{"compound": "ordered In0.25Ga0.75TlSe2", "space_group": "P3m1, no. 156", "method": "r2SCAN+D3(BJ)", "lattice constant a [Å]": 3.957, "lattice constant c [Å]": 33.19, "density [g/cm³]": 6.544, "mean distance to the nearest neighbour [Å]": 2.603, "shortest distance from In to its first shell of neighbours [Å]": 2.624, "longest distance from In to its first shell of neighbours [Å]": 2.786}
{"compound": "In2Pb", "space_group": "Fm-3m, no. 225", "method": "LDA", "remark": "doubtful", "density of states within about 0.2 eV of the Fermi level [states/eV per atom]": 0.259}
{"compound": "CoAl2SeO8", "space_group": "Cmmm", "system": "on the lattice of CoAl2TeO8", "method": "HSE06", "calculated band gap [eV]": 1.8}
{"compound": "Hf2VS2Se4", "space_group": "Cm, no. 8", "system": "under biaxial strain of +2% in the (001) plane", "method": "r2SCAN+D3(BJ)", "longest distance from Se to its first shell of neighbours [Å]": 2.763, "strain normal to the (001) plane [%]": -1.191}
{"compound": "BaPtIrGa2", "space_group": "I-4m2, no. 119", "method": "MACE-MPA-0 (machine-learned potential)", "shear modulus (Hill average) [GPa]": 27.50, "Young's modulus (Hill average) [GPa]": 72.74, "elastic constant C11 [GPa]": 118.3, "elastic constant C12 [GPa]": 37.14, "elastic constant C13 [GPa]": 55.62, "elastic constant C33 [GPa]": 84.56}
{"compound": "ZnMoF6", "space_group": "R-3, no. 148", "method": "PBEsol", "volume [Å³ per atom]": 13}
{"compound": "BaCu2Se2", "space_group": "Pnma, no. 62", "method": "r2SCAN", "hole mass (harmonic mean over directions) [m_e]": 0.442}
{"compound": "C18H16Cl2N4O2Te2", "space_group": "P-1, no. 2", "method": "rVV10", "mean electron effective mass [electron masses]": 1.66}
{"compound": "C8H5NiS5", "space_group": "P21, no. 4", "system": "pressurized to 3 GPa", "method": "r2SCAN+D3(BJ)", "volume [Å³ per atom]": 12, "measured": "C8H5NiS5 (P21) at ambient pressure: volume = 14.36 Å³/atom (293 K, diffraction)"}
{"compound": "InAlPAs", "space_group": "Pmm2", "system": "at 3 GPa", "method": "PBEsol", "remark": "without LO-TO splitting", "highest zone-center phonon frequency [cm⁻¹]": 426}
{"compound": "ordered LiIn0.5Ga0.5Se2", "space_group": "I-42m, no. 121", "method": "evGW0@PBEsol", "calculated smallest direct gap [eV]": 1.855}
{"compound": "Cr7Ir", "space_group": "P4/mmm, no. 123", "system": "same cell size and shape as Co7Ir", "method": "HSE06", "density of states within about 0.2 eV of the Fermi level [states/eV per atom]": 0.858}